Calculations on Cu1 Ga1 S2 in P3m1 with DFT-PBEsol (remark: without LO-TO splitting) yield a highest Γ-point phonon frequency of 384 cm⁻¹. Measurements on Cu1 Ga1 S2 (chalcopyrite, I-42d) find a highest zone-centre phonon of 372 cm⁻¹ (Raman spectroscopy).

With MACE-MPA-0 (machine-learned potential), we obtain for Li1 Mn1 S2 in R-3m (remark: not the ground state) a formation enthalpy of -0.87 eV atom⁻¹.

Calculations on Cl substituting for O (next to 2 Ga and 1 Lu) in LuYGa2O6 in Imm2 (16.7% Cl) with DFT (r2SCAN) yield a lattice constant a of 5.604 angstrom, a unit-cell parameter b of 8.601 angstrom, a cell parameter along the c axis of 5.577 angstrom, an average distance from the dopant site to its 3 nearest neighbors of 2.617 angstrom and a relative change in mean atomic volume of 23.08 %.

With DFT (r2SCAN), we obtain for a neutral bismuth-on-antimony antisite defect (BiSb) in a sheet of Bi4 Sb2 Te9 (30-atom cell, from the pure elements) a formation enthalpy of -0.35 eV.

With PET-OMat-S+D3(BJ) (machine-learned potential), we obtain for Ag2 Cl1 Cu1 S3 Te1 in Cm an average volume per atom of 22.4 Å³ per atom.

With DFT (LDA), we obtain for Pt2 S6 Sn1 in P-3m1 a theoretical HOMO-LUMO energy gap ΔEHL of 0.095 eV.

Calculations on a neutral tin vacancy (VSn) (site 1 of 2) in N4 Sn3 in P31c (28-atom cell) with DFT (r2SCAN) yield a total spin moment per cell of 4 μB and a largest atomic spin magnetic moment of 0.742 μB.

With DFT (r2SCAN), we obtain for the Ta1 Te4 (110) surface in P4/mcc (13.8 Å film) a surface energy of 0.20 J m⁻².